HgZn3SeSTe2 (Cm)
functional: PBE0
calculated lowest direct band-gap energy E_dir: 1.816 eV

ordered Si₀.₅Ge₀.₅F₄ (C2/m, No. 12)
functional: LDA
remark: doubtful: it relaxed to a cell whose proportions differ from the given one's by over 8%
calculated lowest direct band-gap energy E_dir: 4.844 eV

GaSbSeTe₂, nanosheet, cell parameters taken from InSbSeTe₂
functional: HSE03
calculated lowest direct band-gap energy E_dir: 1.227 eV

ordered PbS₀.₂Te₀.₈ (R3m, No. 160)
functional: SCAN
calculated lowest direct band-gap energy E_dir: 0.958 eV

Cs₂CaSnBr₆ (P4/mmm, No. 123), at a pressure of 1 GPa
functional: HSE06@PBE
calculated lowest direct band-gap energy E_dir: 1.597 eV

SnSi₅C₆ (P3m1, No. 156)
functional: HSEsol
calculated lowest direct band-gap energy E_dir: 3.283 eV

BaTiO₂S (Pmm2, No. 25), (010) in-plane biaxial strain of -2.4%, no out-of-plane cell relaxation
functional: LDA
calculated lowest direct band-gap energy E_dir: 1.343 eV

ordered Cd₀.₅Zn₀.₅Sn₂O₅ (Amm2, No. 38), -1% (010) biaxial strain
functional: r²SCAN
calculated lowest direct band-gap energy E_dir: 1.501 eV

BAlAsN (P3m1, No. 156)
functional: HSE06
calculated lowest direct band-gap energy E_dir: 1.215 eV

MgSnN₂ (R3m, No. 160)
functional: HSE03
calculated lowest direct band-gap energy E_dir: 0.663 eV
experimental value: MgSnN2 (alloy, Fm-3m): band gap 2.3 eV

ferroelectric orthorhombic HfO₂, at a pressure of 10 GPa
functional: B3LYP
calculated lowest direct band-gap energy E_dir: 6.767 eV
experimental value: HfO2 (phase not stated) at ambient pressure: smallest direct gap 5.9 eV

AgBSe2 (I-42d), at 1.5 GPa
functional: PBEsol
calculated lowest direct band-gap energy E_dir: 1.562 eV

LuGaO₃ (P3m1, No. 156), -3.6% (0001) biaxial strain
functional: GW (G0W0@PBE)
remark: doubtful
calculated lowest direct band-gap energy E_dir: 0.351 eV

quartz-type BPO₄ (P3₁21, No. 152), (0001) in-plane biaxial strain of +3%, no out-of-plane cell relaxation
functional: HSE06@PBE
calculated lowest direct band-gap energy E_dir: 9.118 eV

3R-MoS₂ (R3m, No. 160), uniaxial strain ε = +2.4% along [112̄0]
functional: HSE06@PBE
calculated lowest direct band-gap energy E_dir: 2.138 eV

Mg₂SnBr₆, nanosheet, +1.5% equibiaxial in-plane strain
functional: HSE06@PBE
calculated lowest direct band-gap energy E_dir: 3.967 eV

TiO₂ (P4₂/nmc, No. 137), cell parameters taken from HfO₂
functional: r²SCAN
calculated lowest direct band-gap energy E_dir: 2.465 eV
experimental value: unstrained TiO2 (anatase, I41/amd): smallest direct gap 3.5 eV

YInAlGaO₆ (R3, No. 146), -0.5% (0001) biaxial strain
functional: HSE06@PBE
calculated lowest direct band-gap energy E_dir: 4.675 eV

Ba2ZnMoO6 (Fm-3m)
functional: HSE06@PBE
calculated lowest direct band-gap energy E_dir: 4.215 eV

ordered W₀.₅Mo₀.₅O₃ (P4/mmm, No. 123)
functional: LAK
calculated lowest direct band-gap energy E_dir: 0.725 eV

SnSrZr₂O₆ (P4/mmm, No. 123)
functional: PBE
calculated lowest direct band-gap energy E_dir: 2.911 eV

Ag₂PbSnSe₄ (I4̄, No. 82)
functional: HSE06@PBE
calculated lowest direct band-gap energy E_dir: 1.687 eV

w-BN, uniaxial strain ε = -3% along [112̄0]
functional: GW (G0W0@PBE)
calculated lowest direct band-gap energy E_dir: 10.06 eV
experimental value: BN (hexagonal (h-BN), P63/mmc): smallest direct gap 6.4 eV (film, 300 K, photocurrent spectroscopy)

B1 InN
functional: LDA+SOC
remark: doubtful: the gap is so narrow that the bands may be crossed or inverted
calculated lowest direct band-gap energy E_dir: 0.866 eV
experimental value: InN (P63mc): band gap 0.67 eV

InGa₂Sb₂As (P3m1, No. 156), at a pressure of 6 GPa
functional: HSE06@PBE
calculated lowest direct band-gap energy E_dir: 0.907 eV

cubic perovskite YAlO₃
functional: HSE06@PBE
calculated lowest direct band-gap energy E_dir: 5.378 eV

LaScB₂Se₆ (R3̄, No. 148)
functional: r²SCAN
calculated lowest direct band-gap energy E_dir: 2.105 eV

AgBr (Fm3̄m, No. 225), cell parameters taken from AgCl
functional: GFN1-xTB (tight binding)
calculated lowest direct band-gap energy E_dir: 3.463 eV
experimental value: unstrained AgBr (phase not stated): smallest direct gap 4.44 eV (4.2 K, exciton peak plus binding energy, optical absorption)

ZrPtS₄ (P2/m, No. 10), +0.8% (100) biaxial strain
functional: HSE06
calculated lowest direct band-gap energy E_dir: 1.722 eV

Sc2Ge2S5 (P-3m1)
functional: PBEsol0
calculated lowest direct band-gap energy E_dir: 1.997 eV

LaCl₃ (Fm3̄m, No. 225)
functional: SCAN
calculated lowest direct band-gap energy E_dir: 3.033 eV
experimental value: LaCl3 (P63/m): optical gap 6.53 eV (10 K, luminescence excitation spectrum)

InGa2AlO6 (R3), +1% uniaxial strain along [1-100], other dimensions held
functional: HSE06@PBE
calculated lowest direct band-gap energy E_dir: 4.436 eV